Computed values

full-Heusler MnFe2Si, (001)-plane biaxial strain: +3%, cell clamped out of plane; r²SCAN (remark: doubtful: the run may have ended in a false, metastable or unconverged electronic or spin state); net magnetic moment 1.49 μB/atom; vs measured: unstrained MnFe2Si (Fm-3m): saturation moment per atom = 0.575 μB (saturation magnetization)
Al in P6/mmm; LDA (VWN); density of states within about 0.2 eV of the Fermi level 0.508 states/eV per atom
Pd20AgAu3 in I4/mmm, +2.4% axial strain in the [110] direction; r²SCAN+SOC; density of states within about 0.4 eV of the Fermi level 1.377 states/eV per atom
TaCoCu4 in F-43m; HSE06; lowest optical phonon at the zone centre (negative if imaginary) 63.97 cm⁻¹
TiFeB2 in P21/c; r²SCAN; net magnetic moment 0.54 μB/atom
MgHg2STe2 in P3m1; SG4; bulk modulus 43 GPa
In2Ga2SeTe3 in R3m; PBEsol; formation energy -0.28 eV/atom
PrRhNiGeSb in P4/nmm; PBEsol; net magnetic moment 0.44 μB/atom